Calculated properties

Crystal & Method & Mean atomic volume [A^3/atom] & experiment \\
\hline
rutile O$_2$V & GGA-PBE & 10.1 & volume = 9.77 Å³/atom (diffraction) \\